Calculated properties

compound  space group  system  functional  remark  average volume per atom [Å³/atom]  observed
Ti₃TaNb₂Mn₃Ru₃  Cmm2  -  PET-OMat-S (machine-learned potential)  -  14.6  -
Rb₂KAt₃  P-3m1  -  DFT (r2SCAN)  -  52.3  -
Pt3Al  Pm-3m  -3.6% biaxial strain in the (001) plane  hybrid DFT (HSE06)  -  14.1  -
RhAl3  C2/c  -  r²SCAN+SOC  -  14.5  -
CdMgSTe  Pmm2  -1.5% biaxial strain in the (100) plane  DFT (r2SCAN)  -  28.4  -
Swarts reagent  Ama2  -  HSE06+D3  -  16.5  volume = 16.76 Å³/atom (diffraction)
MgZn4Se3Te2  Cm  -  vdW-DF-C09  -  25.4  -
BaLiCu₂  R3m  -  WC  -  21.9  -
Kr  Pm-3n  -  HSE06+D3  -  57.8  -
NaScO2  R3m  -  DFT (r2SCAN)  -  11.9  NaScO2 (R-3m): volume = 11.77 Å³/atom (diffraction)
Cs₂RbSbF₆  R3  -  PET-MAD-S 1.6 (machine-learned potential)  -  22.1  -
Cd₄SSeTe₂  R3m  -  DFT (PBEsol)  -  30.1  -
Ta2Ni2Sn  Cmmm  -  r²SCAN-L  -  15.6  -
MgSc₃N  Pm-3m  -  PET-OMAD-S (machine-learned potential)  -  17.7  -
LaAu₂Zn₂  I4/mmm  -  DFT (PBEsol)  -  20.3  -
ordered In₀.₅Al₀.₅P  P3m1  at 1 GPa  GFN1-xTB (tight binding)  -  23.5  -
Mg₂HgZn₂O₅  R3m  at 12 GPa  optPBE-vdW  -  12.2  -
NiPdGaAl  F-43m  -  SevenNet-l3i5 (machine-learned potential)  -  13.6  -
Cu₃PTe₄  P-43m  -  HISS  -  25.6  -
TaRh₂B₄  Immm  +0.75% uniaxial strain along [001]  HISS  -  9.3  -
Al4PAsSb2  Pmm2  -  r²SCAN+D3(BJ)  -  25.0  -
CoPt₇  Fm-3m  -  SOGGA  -  14.4  -
Ru₅Ge  P2/m  +1% uniaxial strain along [010]  r²SCAN+SOC  -  13.8  -
ScAlN2  R-3m  at 2.5 GPa  DFT (r2SCAN)  -  9.7  -
Mg₃Ir₂Ag  P4/mmm  -  r²SCAN+rVV10  -  15.5  -
Zr₂TiNb₆  Fmmm  -  DFT (PBEsol)  doubtful: it relaxed to a cell whose proportions differ from the given one's by over 8%  18.4  -
ordered Ga₀.₈₇₅Al₀.₁₂₅N  R3m  -  DFT (PBEsol)  -  11.3  -
MgNi₂Al  P6₃/mmc  -  HSEsol  -  13.5  -
AgBSiO₄  I-4  -  MS-PBEl  -  11.5  -
LiCoNiGe  F-43m  -  DFT (LDA)  -  10.5  -
ZrSn3S8  R-3m  -  r²SCAN+D3(BJ)  -  23.3  -
Ir₂AgZn₃  Cmmm  -  DFT (PBEsol)  -  13.8  -